Nb₅N₆(0001) [P6₃/mcm]/InSb(111)A [F4̄3m] | r²SCAN+rVV10 | shortest interfacial contact distance 2.50 angstrom | interface dipole Δ -0.295 eV
rock-salt ScSb [Fm3̄m] | r2SCAN meta-GGA | cell volume per atom 25 Å^3/atom [experiment: volume = 24.87 Å³/atom (diffraction)]
ScSi/GaAs(100) | r²SCAN with HSE06 band edges (remark: this method failed a lab check: a barrier's change between two contacts on one III–V crystal; this method failed a lab check: a barrier's change between two nitrides or other such compounds on Si or Ge) | Schottky barrier Φn 0.342 eV | Schottky barrier Φp 0.883 eV
Al₂O₃(0001) (corundum type) with a TiN(001) overlayer | r²SCAN+rVV10 (remark: this method failed a lab check: a work of adhesion's change between two substrates) | work of separation 1.10 J m⁻² | work of adhesion (lesser of the work of separation and twice the metal surface energy) 1.10 J m⁻² | equilibrium wetting angle θeq 112 °
Ag₃Sn(001) [Pmmn]/TiO₂(100) [P4₂/mnm] | r²SCAN+rVV10 (remark: this method failed a lab check: work of separation) | work of separation 0.696 J m⁻²
C2/m NbAs2(001) on Pmc21 AlGaN2(010) [wurtzite (10-10)] | r²SCAN+rVV10 (remark: this method failed a lab check: work of separation) | work of separation 2.14 J m⁻²
P-3m1 ZrTe2(0001) on P-3m1 SnS2(0001) | r²SCAN+rVV10 with HSE06 band edges (remark: this method failed a lab check: a barrier's change between two metals on one substrate) | Schottky barrier Φn 0.303 eV | Schottky barrier Φp 1.98 eV
P-3m1 HfS2(0001) on Pmmn CrSBr(001) | r²SCAN+rVV10 | work of separation 0.195 J m⁻² | shortest interfacial contact distance 3.48 angstrom | interface dipole Δ 0.0577 eV
a-P₀.₇Zr₀.₃O₂.₃₅/4H-SiC gate stack | r²SCAN with hybrid band edges (remark: a learned potential made the glass) | valence band discontinuity (barrier for holes) 2.17 eV
Ar(111) [Fm3̄m]/CaTe(100) [Fm3̄m] | r²SCAN+rVV10 | work of separation 0.110 J m⁻² | shortest interfacial contact distance 4.14 angstrom | interface dipole Δ -0.0880 eV
LiF(100) [Fm3̄m]/GeO₂(110) [P4₂/mnm] heterojunction, fit 3 | r²SCAN+rVV10 with HSE06 band edges | band offset VBM(LiF) − VBM(GeO₂) 0.0563 eV | band offset CBM(LiF) − CBM(GeO₂) 8.16 eV
Re on amorphous Al2O3 | r2SCAN meta-GGA (remark: a learned potential made the glass) | vacuum work function of the electrode cleaved from the insulator 4.48 eV | unrelaxed W_sep 2.31 J m⁻²